Calculated properties

| formula | symmetry | system | functional | remark | theoretical band gap [eV] | experiment |
|---|---|---|---|---|---|---|
| InAs | - | - | BLYP | - | 0.00 | band gap 0.35 eV (zincblende, 300 K) |
| hexagonal ZnSe | - | (11-20) surface, 8.1 Å film | PBEsol+D3(BJ) | - | 2.12 | bulk ZnSe (wurtzite, P63mc): band gap 2.8 eV |
| Au2Ni3Sn2 | C2/m | (001) surface, 15.1 Å film | AM05 | - | 0.00 | - |
| wurtzite ZnS | - | (10-10) surface, 16.2 Å film | GLLB-SC | - | 4.11 | bulk ZnS (2H, P63mc): band gap 3.91 eV (2 K, gap at Gamma) |
| fcc Ir | Fm-3m | (110) surface, 8.2 Å film | revPBE | - | 0.00 | bulk Ir (fcc, Fm-3m): band gap 0 eV (a metal, no gap) |
| Sb2Te3 | R-3m | two-dimensional structure, 3 layers | PBE+D3(BJ) | - | 0.27 | bulk Sb2Te3 (rhombohedral, R-3m): band gap 0.3 eV |
| Co2ZrSi2 | I4/mmm | - | revPBE | - | 0.00 | - |
| ordered Cd0.5Mg0.5Te | I-42d | - | HSE06@PBE | - | 2.16 | - |
| BN | - | film with its surfaces parallel to the (110) planes, about 8 Å thick, with In for the outermost B | HSE06 | - | 0.00 | - |
| GaP | - | (110) surface, 9.6 Å film | HSE06@PBE | - | 1.65 | GaP (F-43m): band gap 2.3 eV (p-type) |
| LuBiAl2O6 | R3 | - | HSE06@PBE | - | 4.25 | - |
| hexagonal Na3Sb | P6_3/mmc | (0001) surface, 9.5 Å film | HSE06 | - | 1.16 | Na3Sb (hexagonal, Na3As type, P63/mmc): band gap 1.1 eV (n-type) |
| ordered InP0.4As0.2Sb0.4 | R3m | (11-20) surface, 8.7 Å film | r²SCAN | - | 1.18 | - |
| CoC2N2S2 | C2/m | sheet, 1 layer | rVV10 | doubtful: the gap is so narrow that the bands may be crossed or inverted | 0.05 | bulk CoC2N2S2 (C2/m): band gap 3.2 eV (powder, diffuse reflectance) |
| Ti3Co3Ge2Si | P-6 | - | PBE | - | 0.00 | - |
| RuGe2 | Fm-3m | - | PBE | - | 0.00 | - |
| Cs2SnI6 | Fm-3m | (111) surface, 20.0 Å film | r²SCAN | - | 0.62 | - |
| ordered In0.5Al0.5P | Pmc2_1 | - | HSE03 | - | 2.05 | In0.5Al0.5P (alloy, F-43m): smallest direct gap 2.61 eV (film, 6e+17 carriers per cm³, p-type cladding layer in laser structure, photoreflectance) |
| InF3 | R-3c | (11-20) surface, 5.4 Å film | LDA | - | 3.23 | bulk InF3 (R-3c): band gap 8.2 eV |
| Sc2O3 | P-3m1 | - | revPBE | - | 3.54 | Sc2O3 (Ia-3): optical gap 5.65 eV (polycrystal, Tauc analysis of the UV absorption edge) |
| CuAl | - | (110) film, about 10 Å thick, with Bi for the outermost Al | PBE | - | 0.00 | - |
| TaMoSe4 | Cm | two-dimensional structure, 1 layer | r2SCAN+D3(BJ) | - | 0.00 | - |
| In6AsP2Sb3 | P31m | (10-10) surface, 20.1 Å film | PBE | doubtful: the gap is so narrow that the bands may be crossed or inverted | 0.13 | - |
| ordered Cd0.375Mg0.5Zn0.125S0.625Se0.375 | Cm | - | HSE06@PBE | - | 2.65 | - |
| α-GaGeTe | - | two-dimensional structure, 2 layers | PBE+D3(BJ) | - | 0.52 | - |
| wurtzite InSb | - | (10-10) surface, 4.0 Å film | PBEsol | - | 1.12 | bulk InSb (zincblende, F-43m): band gap 0.17 eV (300 K) |
| ZrSiC2 | P63mc | (10-10) surface, 14.6 Å film | PBE | doubtful: the cells may differ in a second way, such as a distortion that only some of them made, so their differences needn't come from the stated change | 0.00 | - |
| SnSi3O8 | Pmmm | - | HSE06@PBE | - | 4.72 | - |
| ordered Hf0.5Ti0.5S2 | Cmmm | - | HSE06 | - | 0.67 | - |
| TiCu2 | Cmcm | (001) surface, 10.9 Å film | WC | - | 0.00 | - |
| rhombohedral MoS2 | - | two-dimensional structure, 2 layers | non-SCC DFTB+LJ (tight binding) | - | 1.96 | - |
| TaV3O8 | C2/m | - | PBE | - | 0.00 | - |